First-principles data

Formula  Symmetry  Case  Theory  Remark  Result  lab value
Zr4NiPdP2  Pm  -  DFT (r2SCAN)  -  theoretical density 7.039 g/cm3; average nearest-neighbor distance ⟨d_NN⟩ 2.551 Å; lattice constant a 5.317 Å; unit-cell parameter b 3.690 Å; length of lattice vector c 7.589 Å; β angle of the conventional unit cell 110.3 °  -
Lu3As2Se  P-3m1  -  DFT (r2SCAN)  -  theoretical density 9.153 g/cm3; average nearest-neighbor distance ⟨d_NN⟩ 2.802 Å; lattice constant a 4.010 Å; length of lattice vector c 9.818 Å; avg. NN distance at the Lu site (6 neighbors) 2.836 Å  -
pentafluorophosphorane (PF5)  P4/n  -  r²SCAN+D3(BJ)  -  theoretical density 2.881 g/cm3; average nearest-neighbor distance ⟨d_NN⟩ 1.558 Å; lattice constant a 5.778 Å; length of lattice vector c 4.350 Å; avg. NN distance at the P site (5 neighbors) 1.563 Å  -
WCrS6  P4/nmm  -  DFT (PBEsol)  -  theoretical density 3.261 g/cm3; average nearest-neighbor distance ⟨d_NN⟩ 2.155 Å; lattice constant a 6.124 Å; length of lattice vector c 11.62 Å; average S-site bond length (first coordination sphere) 2.214 Å  -
A15 Cr3Ru  Pm-3n  -  DFT (r2SCAN)  -  theoretical density 8.854 g/cm3; average nearest-neighbor distance ⟨d_NN⟩ 2.360 Å; lattice constant a 4.586 Å; avg. NN distance at the Ru site (12 neighbors) 2.563 Å  a = 4.673 Å (A15)
iridium triiodide (IrI3)  C2/m  -  r²SCAN+rVV10  -  theoretical density 7.259 g/cm3; average nearest-neighbor distance ⟨d_NN⟩ 2.670 Å; lattice constant a 6.824 Å; unit-cell parameter b 11.82 Å; length of lattice vector c 6.834 Å; β angle of the conventional unit cell 108.0 °  density = 7.4 g/cm³ (monoclinic), a = 6.802, b = 11.791 Å (single crystal, 298 K, single-crystal X-ray diffraction, on the paper's own axes)
Mg3Zn3Se5Te  P3m1  -  DFT (r2SCAN)  -  theoretical density 4.305 g/cm3; average nearest-neighbor distance ⟨d_NN⟩ 2.515 Å; lattice constant a 4.159 Å; length of lattice vector c 20.38 Å; avg. NN distance at the Zn site (4 neighbors) 2.538 Å  -
Ni2CuAl4  R-3m  -  DFT (r2SCAN)  -  theoretical density 4.625 g/cm3; average nearest-neighbor distance ⟨d_NN⟩ 2.406 Å; lattice constant a 3.819 Å; length of lattice vector c 24.64 Å; average Al-site bond length (first coordination sphere) 2.607 Å  -
Co2Fe2Ni3  Cm  -  DFT (r2SCAN)  -  theoretical density 8.769 g/cm3; average nearest-neighbor distance ⟨d_NN⟩ 2.452 Å; lattice constant a 7.805 Å; unit-cell parameter b 3.551 Å; length of lattice vector c 5.627 Å; β angle of the conventional unit cell 99.92 °  -
VHf2SSe5  Cm  -  rev-vdW-DF2  -  theoretical density 6.802 g/cm3; average nearest-neighbor distance ⟨d_NN⟩ 2.553 Å; lattice constant a 13.69 Å; unit-cell parameter b 3.598 Å; length of lattice vector c 8.652 Å; β angle of the conventional unit cell 106.9 °  -
MgZnTiO4  Cm  -  DFT (r2SCAN)  -  theoretical density 4.095 g/cm3; average nearest-neighbor distance ⟨d_NN⟩ 1.926 Å; lattice constant a 11.06 Å; unit-cell parameter b 3.119 Å; length of lattice vector c 4.985 Å; β angle of the conventional unit cell 108.1 °  -
Hf3O5  C2/c  -  DFT (r2SCAN)  -  theoretical density 10.09 g/cm3; average nearest-neighbor distance ⟨d_NN⟩ 2.066 Å; lattice constant a 10.79 Å; unit-cell parameter b 5.281 Å; length of lattice vector c 7.773 Å; β angle of the conventional unit cell 113.8 °  -
VRuCoSi3  Pmm2  -  DFT (r2SCAN)  -  theoretical density 5.839 g/cm3; average nearest-neighbor distance ⟨d_NN⟩ 2.342 Å; lattice constant a 3.775 Å; unit-cell parameter b 3.863 Å; length of lattice vector c 5.756 Å; avg. NN distance at the V site (10 neighbors) 2.608 Å  -
barium zinc tungstate (Ba2ZnWO6)  Fm-3m  -  DFT (PBEsol)  -  theoretical density 7.778 g/cm3; average nearest-neighbor distance ⟨d_NN⟩ 2.135 Å; lattice constant a 8.089 Å; avg. NN distance at the Zn site (6 neighbors) 2.114 Å  a = 8.116 Å
CdZr3S  Cmcm  -  DFT (r2SCAN)  -  theoretical density 6.616 g/cm3; average nearest-neighbor distance ⟨d_NN⟩ 2.598 Å; lattice constant a 3.615 Å; unit-cell parameter b 11.95 Å; length of lattice vector c 9.722 Å; avg. NN distance at the S site (6 neighbors) 2.500 Å  -
CuGa2PSe2  I-4m2  -  DFT (r2SCAN)  -  theoretical density 5.099 g/cm3; average nearest-neighbor distance ⟨d_NN⟩ 2.379 Å; lattice constant a 3.898 Å; length of lattice vector c 16.80 Å; avg. NN distance at the Ga site (4 neighbors) 2.403 Å  -
zinc blende aluminium arsenide  -  -1% biaxial strain in the (001) plane  DFT (PBEsol)  -  theoretical density 3.729 g/cm3; average nearest-neighbor distance ⟨d_NN⟩ 2.452 Å; shortest center-to-vertex distance in the As coordination polyhedron 2.452 Å; largest As–ligand distance in the first coordination shell 2.452 Å; ε_zz (z normal to the (001) plane) 0.999 %  unstrained AlAs (cubic, F-43m): density = 3.76 g/cm³ (300 K)
Pb4Bi2O  I4/mmm  -  DFT (r2SCAN)  -  theoretical density 10.17 g/cm3; average nearest-neighbor distance ⟨d_NN⟩ 2.776 Å; lattice constant a 4.964 Å; length of lattice vector c 16.74 Å; average Pb-site bond length (first coordination sphere) 2.558 Å  -
MgIr2Se6  Cmmm  -  DFT (r2SCAN)  -  theoretical density 7.431 g/cm3; average nearest-neighbor distance ⟨d_NN⟩ 2.477 Å; lattice constant a 8.159 Å; unit-cell parameter b 8.292 Å; length of lattice vector c 11.66 Å; avg. NN distance at the Se site (3 neighbors) 2.515 Å  -
ScPd2Al3  P6/mmm  -  DFT (PBEsol)  -  theoretical density 5.719 g/cm3; average nearest-neighbor distance ⟨d_NN⟩ 2.643 Å; lattice constant a 5.227 Å; length of lattice vector c 4.157 Å; avg. NN distance at the Sc site (18 neighbors) 3.232 Å  -
AgZnAlSe3  Cc  -  hybrid DFT (HSE06)  -  theoretical density 4.979 g/cm3; average nearest-neighbor distance ⟨d_NN⟩ 2.432 Å; lattice constant a 7.147 Å; unit-cell parameter b 12.27 Å; length of lattice vector c 7.134 Å; β angle of the conventional unit cell 111.3 °  -
Mn7Cr  I4/mmm  -  DFT (r2SCAN)  doubtful  theoretical density 7.024 g/cm3; average nearest-neighbor distance ⟨d_NN⟩ 2.547 Å; lattice constant a 4.180 Å; length of lattice vector c 11.81 Å; average Mn-site bond length (first coordination sphere) 2.677 Å  -
La2S2HF  Ama2  -  hybrid DFT (HSE06)  -  theoretical density 5.336 g/cm3; average nearest-neighbor distance ⟨d_NN⟩ 2.566 Å; lattice constant a 7.692 Å; unit-cell parameter b 14.22 Å; length of lattice vector c 8.237 Å  -
InAlB2As4  I-42m  -  DFT (r2SCAN)  -  theoretical density 5.011 g/cm3; average nearest-neighbor distance ⟨d_NN⟩ 2.254 Å; lattice constant a 5.247 Å; length of lattice vector c 11.15 Å; avg. NN distance at the As site (2 neighbors) 2.177 Å  -
Sr4CoNi3Ga8  Cm  -  DFT (r2SCAN)  -  theoretical density 5.923 g/cm3; average nearest-neighbor distance ⟨d_NN⟩ 2.596 Å; lattice constant a 8.062 Å; unit-cell parameter b 14.11 Å; length of lattice vector c 5.986 Å; β angle of the conventional unit cell 109.7 °  -
calcium fluosilicate (CaSiF6)  R-3  -  DFT (r2SCAN)  -  theoretical density 2.867 g/cm3; average nearest-neighbor distance ⟨d_NN⟩ 1.767 Å; lattice constant a 5.141 Å; length of lattice vector c 13.83 Å; avg. NN distance at the Ca site (6 neighbors) 2.266 Å  a = 5.35, c = 13.583 Å (laboratory powder X-ray diffraction); CaSiF6 (tetragonal): density = 2.662 g/cm³
Mg2Cd2S2SeTe  Amm2  -  DFT (r2SCAN)  -  theoretical density 4.148 g/cm3; average nearest-neighbor distance ⟨d_NN⟩ 2.543 Å; lattice constant a 4.282 Å; unit-cell parameter b 8.518 Å; length of lattice vector c 11.95 Å; avg. NN distance at the Mg site (4 neighbors) 2.570 Å  -
RbGeO  I4/mmm  -  DFT (r2SCAN)  -  theoretical density 3.631 g/cm3; average nearest-neighbor distance ⟨d_NN⟩ 2.142 Å; lattice constant a 4.064 Å; length of lattice vector c 19.29 Å; avg. NN distance at the Ge site (2 neighbors) 2.289 Å  -
BaVS2H  P4/mmm  -  DFT (r2SCAN)  -  theoretical density 4.410 g/cm3; average nearest-neighbor distance ⟨d_NN⟩ 2.415 Å; lattice constant a 4.842 Å; length of lattice vector c 4.069 Å; avg. NN distance at the S site (2 neighbors) 2.421 Å  -
TiWCo5CuAl4  Pmmm  -  DFT (PBEsol)  -  theoretical density 7.999 g/cm3; average nearest-neighbor distance ⟨d_NN⟩ 2.474 Å; lattice constant a 2.832 Å; unit-cell parameter b 4.162 Å; length of lattice vector c 12.29 Å; avg. NN distance at the Cu site (14 neighbors) 2.694 Å  -
Ni6CoAl  P4/mmm  -  DFT (PBEsol)  -  theoretical density 8.540 g/cm3; average nearest-neighbor distance ⟨d_NN⟩ 2.445 Å; lattice constant a 3.486 Å; length of lattice vector c 7.008 Å; average Ni-site bond length (first coordination sphere) 2.596 Å  -
AgH4WNTe4  I-4  -  HSE06+D3  -  theoretical density 5.712 g/cm3; average nearest-neighbor distance ⟨d_NN⟩ 1.872 Å; lattice constant a 8.828 Å; length of lattice vector c 6.119 Å; average Te-site bond length (first coordination sphere) 2.539 Å  -